compound	space group	case	expt.	functional	remark	result
WO3	Pm-3m	+0.8% biaxial strain in the (001) plane	-	DFT-r2SCAN	-	strain energy Es 3.490 meV atom⁻¹; mean in-plane stress σ∥ (positive = tensile) 5.388 GPa
trigonal ordered Ge₁.₅Si₁.₅N₄	P3, #143	(112̄0)-plane biaxial strain: +3%	-	DFT-PBEsol	doubtful	direction-averaged hole mass mh (harmonic mean) 1.496 m₀; strain energy Es 23.60 meV atom⁻¹
trigonal ordered CaZnS₁.₅Se₀.₅	P3m1, #156	-	-	DFT (LDA)	-	computed Eg 1.5 eV
cubic La₂ScTiO₆	Fm3̄m, #225	-	-	DFT-r2SCAN	-	ΔEf -3.6 eV/atom
tetragonal BiVO₄	P4̄m2, #115	-	BiVO4 (Pbcn): volume = 13.44 Å³/atom (diffraction)	DFT-PBE	-	average volume per atom 12 A^3/atom
rhombohedral ScBi₂FeO₆	R3, #146	(0001)-plane biaxial strain: +1%	-	DFT-r2SCAN	not the ground state	computed Eg 2.0 eV
hexagonal VMoS₂Se₂	P6̄m2, #187	-	-	DFT-PBE	doubtful: it includes the strain energy of another functional's geometry	ΔEf -0.8 eV/atom
cubic NaAg₂	Fd3̄m, #227	external pressure of 2.5 GPa	NaAg2 (Fd-3m) at ambient pressure: volume = 20.72 Å³/atom (diffraction)	DFT-PBE	-	average volume per atom 21 A^3/atom
cubic W₃Mn	Pm3̄n, #223	-	-	DFT-PBE	doubtful	average volume per atom 15 A^3/atom
trigonal Sc₅AlN₆	P31m, #157	-	-	SevenNet-l3i5 (machine-learned potential)	-	B0 142 GPa
RuFeS4	P2/m	-	-	WC	without LO-TO splitting	top zone-centre optical mode 489 cm⁻¹
rhombohedral Ru₄Co	R3̄m, #166	(0001)-plane biaxial strain: -1.2%	-	PET-OMat-S (machine-learned potential)	-	strain energy Es 7.480 meV atom⁻¹; mean in-plane stress σ∥ (positive = tensile) -7.788 GPa